## C15 HfW₂
GGA-PBEsol results
volume: 17.9 A^3/atom
lab value: volume 18.16 Å³/atom (diffraction)

## beta-AgI in P6₃mc, under an applied pressure of 2 GPa
GFN1-xTB (tight binding) results
volume: 34.5 A^3/atom
lab value: AgI (P63mc) at ambient pressure: volume 34.03 Å³/atom (diffraction)

## BeWO4 in F-43m
GGA-PBEsol results
volume: 20.0 A^3/atom

## Nb₃Ir in Pm3̄n
DFT-LDA results
volume: 16.4 A^3/atom
lab value: volume 16.92 Å³/atom (diffraction)

## D022 TiAl₃
PET-OMAD-S (machine-learned potential) results
volume: 15.6 A^3/atom

## α-GeTe in R3m, (0001)-plane biaxial strain: +1.2%
GGA-PBEsol results
volume: 26.5 A^3/atom
lab value: unstrained GeTe (Fm-3m): volume 27.16 Å³/atom (diffraction)

## TiCuCoAl in P4mm
PET-OMat-S (machine-learned potential) results
volume: 13.1 A^3/atom

## hawleyite (CdS)
GGA-PBEsol results
volume: 24.8 A^3/atom
lab value: volume 24.81 Å³/atom (diffraction)

## InVNAs in R3m
r²SCAN results
remark: doubtful
volume: 17.2 A^3/atom

## 6H-SiC in P63mc, +1.6% uniaxial strain along [0001]
PET-OMAD-S (machine-learned potential) results
volume: 10.5 A^3/atom
lab value: unstrained SiC (6-layer polytype, P63mc): volume 10.36 Å³/atom (diffraction)

## BeCdSSe in P3m1, -0.75% biaxial strain in the (0001) plane
optB86b-vdW results
volume: 20.7 A^3/atom

## InOF in R3̄m
PET-OMAD-S (machine-learned potential) results
volume: 11.9 A^3/atom
lab value: InOF (Fddd): volume 12.48 Å³/atom (diffraction)

## wurtzite MgO
PET-OMAD-S (machine-learned potential) results
volume: 11.9 A^3/atom
lab value: MgO (Fm-3m): volume 9.34 Å³/atom (296 K, diffraction)

## CaCd₂As₂ in P3̄m1
GGA-PBE results
volume: 24.7 A^3/atom
lab value: volume 23.99 Å³/atom (diffraction)

## half-Heusler TiNiGe
vdW-DF2 results
volume: 16.1 A^3/atom

## matlockite-type BaFCl in P4/nmm
GGA-PBEsol results
volume: 22.8 A^3/atom
lab value: volume 23.56 Å³/atom (diffraction)

## rocksalt BP
GFN1-xTB (tight binding) results
volume: 10.6 A^3/atom
lab value: BP (F-43m): volume 11.68 Å³/atom (diffraction)

## Sc₃AlN₄ in I4/mmm, (001)-plane biaxial strain: +0.5%
MACE-MPA-0 (machine-learned potential) results
volume: 10.9 A^3/atom

## Ge3Si in P3m1, -3% biaxial strain in the (0001) plane
rSCAN results
volume: 21.0 A^3/atom

## half-Heusler HfNiSn in F4̄3m
GGA-PBEsol results
volume: 18.3 A^3/atom
lab value: volume 18.76 Å³/atom (diffraction)

## Li2AuGe in F-43m
GGA-PBEsol results
volume: 14.5 A^3/atom
lab value: volume 14.68 Å³/atom (diffraction)

## wurtzite BeTe
SCAN results
volume: 22.4 A^3/atom

## Mg8Sn3Si in Pm-3m
GGA-PBEsol results
volume: 24.4 A^3/atom

## rock-salt SrSe in Fm-3m, -0.75% uniaxial strain along [001]
optB86b-vdW results
volume: 30.2 A^3/atom
lab value: unstrained SrSe (Fm-3m): volume 30.23 Å³/atom (diffraction)